Calculated properties

Within SevenNet-l3i5 (machine-learned potential), InGaNAs (Pm) is found to have a polycrystalline longitudinal sound velocity of 4.070 km s⁻¹, a shear sound speed (polycrystalline) of 1.957 km s⁻¹ and a θD from elastic constants of 244.7 K.
cubic TiBaO3 was studied in rigid-ion Morse (force field), where its polycrystalline longitudinal sound velocity equals 6.807 km s⁻¹, its shear sound speed (polycrystalline) equals 3.812 km s⁻¹ and its θD from elastic constants equals 539.7 K. Measurements on TiBaO3 (P4mm) find a longitudinal speed of sound of 5.65 km/s (density 5.5 g/cm3) and a transverse speed of sound of 3.16 km/s (ceramic, poled, 90° cut to poling axis).
Sc4C3N (Pm-3m) was studied in PBE, where its polycrystalline longitudinal sound velocity equals 8.588 km s⁻¹, its shear sound speed (polycrystalline) equals 4.847 km s⁻¹ and its θD from elastic constants equals 691.9 K.
GaAlIn2AsSb3 (Amm2) was studied in MACE-MPA-0 (machine-learned potential), where its polycrystalline longitudinal sound velocity equals 3.832 km s⁻¹, its shear sound speed (polycrystalline) equals 2.039 km s⁻¹ and its θD from elastic constants equals 214.9 K.
Within PBEsol, ZB InP is found to have a polycrystalline longitudinal sound velocity of 4.772 km s⁻¹, a shear sound speed (polycrystalline) of 2.588 km s⁻¹ and a θD from elastic constants of 292.5 K. In experiments on it, the longitudinal speed of sound is 5.13 km/s, the transverse speed of sound is 3.08 km/s and the Debye temperature is 321 K.
Within PET-MAD-S 1.6 (machine-learned potential), Sn2Si9Ge (Fmm2) is found to have a polycrystalline longitudinal sound velocity of 6.014 km s⁻¹, a shear sound speed (polycrystalline) of 3.312 km s⁻¹ and a θD from elastic constants of 382.2 K.
Within PBEsol, AlGa2PAs2 (Cm) is found to have a polycrystalline longitudinal sound velocity of 5.535 km s⁻¹, a shear sound speed (polycrystalline) of 3.184 km s⁻¹ and a θD from elastic constants of 376.4 K.
Within LDA, beta-SiC is found to have a polycrystalline longitudinal sound velocity of 12.13 km s⁻¹, a shear sound speed (polycrystalline) of 7.621 km s⁻¹ and a θD from elastic constants of 1151 K. Measurements on it find a longitudinal speed of sound of 11.2 km/s (cubic) and a Debye temperature of 1200 K (3C, 300 K). Measurements on SiC (phase not stated) find a transverse speed of sound of 7.27 km/s.
B1 CaSe was studied in PBEsol, where its polycrystalline longitudinal sound velocity equals 5.044 km s⁻¹, its shear sound speed (polycrystalline) equals 2.990 km s⁻¹ and its θD from elastic constants equals 336.3 K.
Al3InGa2P3As3 (Cm) was studied in PET-MAD-S 1.6 (machine-learned potential), where its polycrystalline longitudinal sound velocity equals 5.537 km s⁻¹, its shear sound speed (polycrystalline) equals 3.161 km s⁻¹ and its θD from elastic constants equals 370.9 K.
Within PET-OMat-S (machine-learned potential), Al3In5AsPSb6 (Pm) is found to have a polycrystalline longitudinal sound velocity of 3.907 km s⁻¹, a shear sound speed (polycrystalline) of 2.169 km s⁻¹ and a θD from elastic constants of 227.3 K.
Al2In4As3N3 (Cm) was studied in PET-MAD-S 1.6 (machine-learned potential), where its polycrystalline longitudinal sound velocity equals 5.046 km s⁻¹, its shear sound speed (polycrystalline) equals 2.588 km s⁻¹ and its θD from elastic constants equals 321.8 K.
TeSe11 (C2) was studied in PBE+D3(BJ), where its polycrystalline longitudinal sound velocity equals 3.146 km s⁻¹, its shear sound speed (polycrystalline) equals 1.864 km s⁻¹ and its θD from elastic constants equals 210.2 K.
Within PBE, Ge3As4 (P-43m) is found to have a polycrystalline longitudinal sound velocity of 4.101 km s⁻¹, a shear sound speed (polycrystalline) of 2.357 km s⁻¹ and a θD from elastic constants of 269.9 K.
Within PBE, Ga4AsP3 (P-43m) is found to have a polycrystalline longitudinal sound velocity of 5.635 km s⁻¹, a shear sound speed (polycrystalline) of 3.353 km s⁻¹ and a θD from elastic constants of 397.3 K.
Within PET-OMat-S (machine-learned potential), Ge7C (P-43m) is found to have a polycrystalline longitudinal sound velocity of 4.895 km s⁻¹, a shear sound speed (polycrystalline) of 2.826 km s⁻¹ and a θD from elastic constants of 341.3 K.
Within PET-MAD-S 1.6+D3(BJ) (machine-learned potential), In2AlP2As (Cm) is found to have a polycrystalline longitudinal sound velocity of 5.021 km s⁻¹, a shear sound speed (polycrystalline) of 2.733 km s⁻¹ and a θD from elastic constants of 313.1 K.
Within r2SCAN, AgAu (P4/mmm) is found to have a polycrystalline longitudinal sound velocity of 3.390 km s⁻¹, a shear sound speed (polycrystalline) of 1.413 km s⁻¹ and a θD from elastic constants of 183.8 K.
Within PET-OMat-S (machine-learned potential), ordered Sn0.625Ge0.125Si0.25 (I-42m) is found to have a polycrystalline longitudinal sound velocity of 4.079 km s⁻¹, a shear sound speed (polycrystalline) of 2.406 km s⁻¹ and a θD from elastic constants of 253.9 K.
Ga4In2PSb3As2 (Pm) was studied in SevenNet-l3i5 (machine-learned potential), where its polycrystalline longitudinal sound velocity equals 3.802 km s⁻¹, its shear sound speed (polycrystalline) equals 2.050 km s⁻¹ and its θD from elastic constants equals 224.1 K.
Within PET-OMAD-S (machine-learned potential), Au (Fm-3m) is found to have a polycrystalline longitudinal sound velocity of 3.089 km s⁻¹, a shear sound speed (polycrystalline) of 0.954 km s⁻¹ and a θD from elastic constants of 126.0 K. In experiments on Au (Fm-3m), the longitudinal speed of sound is 3.24 km/s (polycrystal, 295 K), the transverse speed of sound is 1200 m/s (293 K, hard drawn) and the Debye temperature is 170 K (fcc, 298 K).
ordered Sn0.5Si0.25Ge0.25 (Imm2) was studied in PET-OMat-S (machine-learned potential), where its polycrystalline longitudinal sound velocity equals 4.343 km s⁻¹, its shear sound speed (polycrystalline) equals 2.548 km s⁻¹ and its θD from elastic constants equals 273.9 K.
Within MACE-MPA-0 (machine-learned potential), GaAl2InAs3Sb (Cm) is found to have a polycrystalline longitudinal sound velocity of 4.539 km s⁻¹, a shear sound speed (polycrystalline) of 2.421 km s⁻¹ and a θD from elastic constants of 270.3 K.
NbCsO3 (Pm-3m) was studied in PBEsol, where its polycrystalline longitudinal sound velocity equals 7.163 km s⁻¹, its shear sound speed (polycrystalline) equals 4.236 km s⁻¹ and its θD from elastic constants equals 582.8 K.